Q: What does PBEsol give for ZrAu3NaTe4 in P-42m, No. 111 (biaxially strained by -3.6% in the (100) plane)?
A: The average volume per atom is 29 Å³/atom.

Q: What does PBEsol give for Fe6HfGe6 in P6/mmm, No. 191?
A: The average volume per atom is 13 Å³/atom.
Experiment gives it a volume of 13.47 Å³/atom (diffraction).

Task: estimate the PET-OMat-S (machine-learned potential) result for Ti2HgC in R-3m, No. 166.
Answer: wavenumber of the lowest-lying optical phonon at the Brillouin zone centre (negative if imaginary) 81.86 cm^-1

Q: What does PET-OMat-S (machine-learned potential) give for Ir4Ti3 in I4/mmm, No. 139 (remark: without LO-TO splitting)?
A: The top zone-centre optical mode is 282 cm^-1.

Task: estimate the r2SCAN result for Au5Mn in Pmmn, No. 59 (+2.4% (100) biaxial strain, out-of-plane dimension fixed).
Answer: density of states within about 0.4 eV of the Fermi energy 0.307 states/eV per atom, spin polarization ratio near the Fermi energy -17.66 % and maximum local spin moment 4.271 μ_B

Q: What does r2SCAN give for ScBi3Ru2O9 in C2/m (at 10 GPa)?
A: The density of states within about 0.4 eV of the Fermi energy is 0.269 states/eV per atom, the spin polarization ratio near the Fermi energy is -71.08 % and the maximum local spin moment is 0.736 μ_B.

Q: What does MACE-MPA-0 (machine-learned potential) give for Rh2V in I4/mmm, No. 139 (in the unit cell of CrRh2)?
A: The bulk modulus K is 248 GPa.

Task: estimate the PBEsol result for Al6Pd5Ni in Immm (on the lattice of Fe6Pd5Ni).
Answer: density of states within about 0.4 eV of the Fermi energy 0.364 states/eV per atom

Task: estimate the r2SCAN result for ordered Hf0.25Ti0.75Se2 in C2/m, No. 12 (at p = 0.5 GPa).
Answer: density of states within about 0.4 eV of the Fermi energy 0.200 states/eV per atom

Task: estimate the HSE06 result for Pd9Fe2Hf in P4/mmm, No. 123 (biaxially strained by +1% in the (110) plane).
Answer: computed bandgap 0.0 eV

Task: estimate the r2SCAN result for AgRbC2 in P42/mmc, No. 131.
Answer: average volume per atom 27 Å³/atom

Task: estimate the HSE06 result for tungsten phosphide in Fm-3m, No. 225 (remark: doubtful: it includes the strain energy of another functional's geometry).
Answer: formation enthalpy 0.5 eV/atom

Task: estimate the MACE-MPA-0 (machine-learned potential) result for Al3Co4Cr in P4/mmm, No. 123.
Answer: average volume per atom 12 Å³/atom

Q: What does r2SCAN give for Cd4SSe2Te in P4/mmm (at 4.5 GPa)?
A: The density of states within about 0.2 eV of the Fermi energy is 0.090 states/eV per atom.

Q: What does r2SCAN give for calcium tungstate in I41/a, No. 88?
A: The E_onset (α = 10 μm⁻¹) is 4.923 eV, the reflectance R at λ = 589 nm is 12.91 %, the index of refraction n for 589 nm light is 2.122, the k (589 nm) is 0.000 and the index of refraction n for 193 nm light is 2.044.
As measured, it has a refractive index of 1.92 (tetragonal, anisotropic).

Task: estimate the r2SCAN result for AuAg2K3As2 in C2/m, No. 12 (biaxially strained by +1.2% in the (001) plane).
Answer: lattice parameter a 10.68 Å, lattice constant b 6.006 Å, unit-cell edge length c 7.944 Å, D_calc 5.044 g/cm3, mean NN distance 2.883 Å and shortest As–neighbor distance in the first coordination shell 2.515 Å

Q: What does mBJ give for InAlSb2 in R3m (+2% biaxial strain in the (0001) plane)?
A: The electron effective mass m* is 0.07 m0.

Task: estimate the HSE12 result for NiIn2S4 in I-4.
Answer: net magnetic moment μ 0.3 μ_B/atom

Q: What does AM05 give for Si5S6 in C2/m, No. 12?
A: The density of states within about 0.4 eV of the Fermi energy is 0.300 states/eV per atom.

Task: estimate the PBEsol result for Ba5Sb2OSe in P4/mmm, No. 123.
Answer: computed bandgap 0.5 eV

Q: What does r2SCAN-L give for W2SrS6 in C2/m, No. 12?
A: The formation enthalpy is -1.0 eV/atom.

Q: What does r2SCAN give for scheelite-type calcium molybdate (strained +6.75% in shear between [110] and [001])?
A: The strain energy per atom is 6.924 meV atom⁻¹ and the σ_shear is 2.486 GPa.

Task: estimate the MACE-MPA-0 (machine-learned potential) result for W3TaS2Se4Te2 in P3m1 (P3m1 order with 4% unlike pairs) (remark: doubtful: it includes the strain energy of another functional's geometry).
Answer: formation enthalpy -0.5 eV/atom

Q: What does PBEsol+SOC give for α-iron (two-up, one-down spin sequence)?
A: The net magnetic moment μ is 0.7 μ_B/atom.
Measurements on Fe (Im-3m) find a saturation moment per atom of 2.22 μB (magnetization).